Calculated properties

orthorhombic tridymite (SiO2) (C2221, No. 20) | DFT-PBE | volume per atom 15.7 Å3/atom [measured: volume 15.08 Å³/atom (diffraction)]
HfSSe (R3m, No. 160), freestanding sheet, 4L | PBE+D3(BJ) | mean distance to the closest neighbouring atom 2.598 Å | separation of the outermost nuclei along the surface normal 21.88 Å | average spacing between adjacent layers 6.209 Å
HfNi2Sb (P63/mmc, No. 194) | DFT-r2SCAN | D(E) averaged from about 0.2 eV below to about 0.2 eV above EF 0.657 states/eV per atom
LuLaTe6 (Amm2), sheet, 1 layer | optB88-vdW | work function φ 5.15 eV
4H-SiC (P63mc, No. 186), nitrogen atom occupying a carbon lattice site (site 1 of 2), substituted fraction x = 1/16 | DFT (LDA) | substitution energy E_sub -0.71 eV
2H-LiNbS2 (P63/mmc, No. 194) | PET-OMat-S (machine-learned potential) | volume per atom 16.0 Å3/atom [measured: volume 15.49 Å³/atom (diffraction)]
B1 LaSe, neutral carbon at an interstitial site, 32-atom host supercell | DFT-PBE | D(E) averaged from about 0.4 eV below to about 0.4 eV above EF 0.502 states/eV per atom
ZrO2 (Ccce), neutral Kr interstitial, under +2% of biaxial strain in the (110) plane, 24-atom cell | DFT-PBEsol | max. displacement of host atoms 1.970 Å
Pt3S3TeSe2, freestanding sheet | HSE06@PBE (remark: doubtful) | conduction band minimum below the vacuum level 3.80 eV
Ta3VO10 (Pm), N substituting for O (site 10 of 10), 2.5% N | DFT-PBEsol | unit-cell parameter a 3.895 Å | cell length b 3.782 Å | c-axis length 12.70 Å | ⟨d⟩ from the doped site to its 2 NNs 1.983 Å | change in average atomic volume 0.307 %
Pb3Se2Te (Immm, No. 71), neutral missing lead atom (site 2 of 2), pure-element reservoirs, 30-atom supercell | DFT (LDA) (remark: doubtful: it includes the strain energy of another functional's geometry) | energy of formation 2.14 eV
ordered Sn0.5Si0.5O2 (Pc, No. 7) | SCAN | calculated energy gap 3.13 eV